Simulation summary

## Ag2NaSb [I-42d, #122]
r2SCAN+rVV10 results
cell volume per atom: 26.6 A^3/atom

## CrO2Pd [R-3m, #166]
r2SCAN+U results
cell volume per atom: 11.2 A^3/atom

## Be2MgSe3 [Cmc21, #36]
r2SCAN+rVV10 results
cell volume per atom: 19.7 A^3/atom

## Ba2P2PoS5 [P-1, #2]
r2SCAN+rVV10 results
cell volume per atom: 27.6 A^3/atom

## Ca2MgP2 [Pmc21, #26]
r²SCAN results
cell volume per atom: 23.9 A^3/atom

## Mo2Se6Si [P2, #3]
r2SCAN+D4 results
cell volume per atom: 26.2 A^3/atom

## Au2EuNa [Cmcm, #63]
GGA-PBE results
cell volume per atom: 25.3 A^3/atom

## α-BiF3
GGA-PBE results
cell volume per atom: 12.1 A^3/atom
measured: volume 12.10 Å³/atom (295 K, diffraction)